[PBEsol] Mn3AuZn2 (space group Cmmm): atomic volume = 13.8 A^3/atom
[PET-OMAD-S (machine-learned potential)] InGaS3 (space group R3c), -0.8% biaxial strain in the (0001) plane: atomic volume = 19.7 A^3/atom
[r2SCAN] ZnCd3O4 (space group P-43m): atomic volume = 15.2 A^3/atom
[r2SCAN] LaLuAl2O6 (space group R32), -1.2% biaxial strain in the (0001) plane: atomic volume = 10.3 A^3/atom
[PBEsol] TiHfCN (space group P4/mmm): atomic volume = 10.8 A^3/atom
[PBE+D3(BJ)] MgInSe2I (space group P2/m): atomic volume = 28.9 A^3/atom
[r2SCAN] bcc Fe (space group Im-3m): atomic volume = 11.7 A^3/atom; vs experiment: volume = 11.64 Å³/atom (10 K, diffraction)
[PBEsol] wurtzite mercury telluride (remark: doubtful): atomic volume = 34.6 A^3/atom; vs experiment: HgTe (F-43m): volume = 33.85 Å³/atom (diffraction)
[PET-OMAD-S (machine-learned potential)] ordered Sc0.875In0.125N (space group C2/m), +1.5% uniaxial strain along [010]: atomic volume = 11.4 A^3/atom
[SevenNet-l3i5 (machine-learned potential)] ScGa2AlO6 (space group R3): atomic volume = 10.1 A^3/atom
[r2SCAN+rVV10] Al6N5As (space group R32): atomic volume = 14.3 A^3/atom
[PET-OMAD-S (machine-learned potential)] HfSn3S8 (space group R-3m): atomic volume = 22.8 A^3/atom